How well do first-principles methods describe Sc6CoTe2 (P-62m)?

Lattice constant a: calculated: DFT (PBEsol) 7.652 Å; DFT (r2SCAN) 7.715 Å | expt.: 7.718 Å (polycrystal, 295 K, powder X-ray diffraction)
Lattice constant c: calculated: DFT (r2SCAN) 3.768 Å; DFT (PBEsol) 3.697 Å | expt.: 3.78 Å (polycrystal, 295 K, powder X-ray diffraction)